First-principles data

We ran DFT (r2SCAN) on Nb8PdSi2Sb4 (I-42m) and found that its volume is 18 Å³ per atom.
When InHf2S4 (Cmcm) is calculated with DFT (r2SCAN), the volume is 21 Å³ per atom.
When Er2ZnSe4 (R-3m) is calculated with DFT (r2SCAN), the volume is 26 Å³ per atom.
When Gd2Cr3O12 (Pba2) is calculated with DFT (r2SCAN), the volume is 16 Å³ per atom.
We ran hybrid DFT (HSE06) on Y2Mo3O12 (C2/c) and found that its volume is 13 Å³ per atom. As measured, Y2Mo3O12 (P-421m) has a volume of 16.54 Å³/atom (293 K, diffraction).
We ran r²SCAN+rVV10 on Sm4(HO2)(SeO4)4(OH)3·4H2O (P1) and found that its volume is 11 Å³ per atom.
When Li3Zn4NbSe4S4 (P-4) is calculated with DFT (r2SCAN), the volume is 22 Å³ per atom.
We ran DFT (r2SCAN) on Ni3Sn4 (C2/m) and found that its volume is 18 Å³ per atom. In experiments on it, the volume is 17.86 Å³/atom (diffraction).
We ran r²SCAN+rVV10 on WZnAl2 (I4/mmm) and found that its volume is 14 Å³ per atom.
We ran DFT (PBEsol) on RbAlTh2Ti2O10 (P21/c) and found that its volume is 13 Å³ per atom.
We ran DFT (r2SCAN) on ZrCo7Ga16 (I4/mmm) and found that its volume is 16 Å³ per atom.
When LiCaV3MoO12 (C2/m) is calculated with r²SCAN+rVV10, the volume is 12 Å³ per atom.